Calculated properties

Sc2GaTe (C2/m) by r²SCAN -> computed band-gap energy 0.0 eV
rock salt lead monotelluride by HSE06 with spin-orbit coupling where it matters, averaged at 300 K, over all directions -> direction-averaged hole mass from HSE06 0.06 mₑ; vs observed: hole mass 0.14 m_e (halite, density-of-states)
wurtzite magnesium monosulfide by r²SCAN+rVV10 -> heat of formation -1.6 eV/atom; vs observed: MgS (Fm-3m): formation enthalpy -347 kJ/mol (298 K)
hexagonal Cs3Fe2F9 (P63/mmc), (0001) facet by the study of adsorption in HSE06 (starting from r²SCAN's structures) -> CO adsorption energy (HSE06) -0.08 eV
orthorhombic ordered Hg0.2Cd0.8S (Cmc21), neutral vacant Cd site (Vac_Cd), Cd-rich by r²SCAN -> E_form 3.9 eV
rhombohedral dibismuth tritelluride by QSGW with the vertex -> Eg (QSGW with vertex corrections) 0.76 eV, minimum direct band gap from QSGW with vertex corrections 0.76 eV; vs observed: band gap 0.15 eV (rhombohedral tetradymite, spectroscopy), smallest direct gap 0.18 eV
trigonal CdSn2Te3 (P-3m1), (01-12) facet by r²SCAN+rVV10 -> surface energy γ 0.3 J/m2
cubic Tb4GaS3 (Pm-3m) by r²SCAN -> V/N 22 Å³/atom
monoclinic Hf5Sn2 (C2/m), (31-1) facet by the study of adsorption in HSE06 (starting from r²SCAN's structures) -> HSE06 adsorption energy of H -1.363 eV
orthorhombic ZnGa2GeN4 (Pmn21) by HSE -> computed lowest direct bandgap 3.24 eV, density 6.09 g/cc, E_hull (compound itself excluded from the hull) -1 meV/atom; vs observed: ZnGa2GeN4 (alloy, P63mc): band gap 3.02 eV
cubic Sr2MnZrO6 (Fm-3m) by HSE -> computed band-gap energy 3.5 eV
BiAlTeO6 (P-31c) by r²SCAN+rVV10 -> V/N 12 Å³/atom
tetragonal ThCu4Al8 (I4/mmm), (100) facet by r²SCAN -> r²SCAN ΔE_ads(F) -2.249 eV
ZrIn31Sn16S16 (P2) by r²SCAN+rVV10 (remark: the magnetic order is undecided) -> max. atomic moment 0.37 Bohr magnetons, net magnetization 0.01 T, absolute DOS spin polarization at EF 81 %, ferromagnetic stabilization energy relative to the lowest competing magnetic order -1 meV per magnetic atom
Li2BeSiO4 (Pc), (010) surface by r²SCAN+rVV10 -> CBM depth below vacuum (semi-local functional) 0.17 eV, semilocal IP 7.08 eV
Ba8Nb7O24 (P3m1) by r²SCAN -> heat of formation -3.1 eV/atom
rhombohedral Mg2GaSbO6 (R3) by r²SCAN -> modulus of rigidity 97 GPa, Young's modulus of elasticity 247 GPa
triclinic ordered TiGe0.25Si1.75 (P-1), (20-1) facet by r²SCAN+rVV10 -> surface energy γ 1.8 J/m2
monoclinic samarium orthoantimonate (P21/c) by the study of doping limits (r²SCAN, against HSE06's band edges) -> EC − EF at the n-type doping limit -0.21 eV, p-type pinning level E_pin − E_VBM 1.33 eV
orthorhombic NaTl3S2 (Pmc21) by HSE -> computed lowest direct bandgap 1.43 eV
orthorhombic HgZn2Te3 (Imm2) by HSE06+D3 -> V/N 29 Å³/atom
orthorhombic Sc4HfN5 (Immm), interstitial C (C_i) by r²SCAN -> interstitial carbon binding energy -4.48 eV, relaxation volume of one C interstitial 13.0 Å³, M_tot(host cell + one C atom) − M_tot(host cell) 0.00 Bohr magnetons
tetragonal (XeF2)(IF5) (I4/m), (001) facet by r²SCAN+rVV10 -> surface energy γ 0.1 J/m2
monoclinic KBiO2 (C2/c), gap: HSE06, wavelength: 589, thickness: 500 by r²SCAN with independent particles and HSE06's gap, at long wavelengths -> zero-frequency IPA refractive index n(0) 1.99, Δn(ω→0) in the IPA 0.166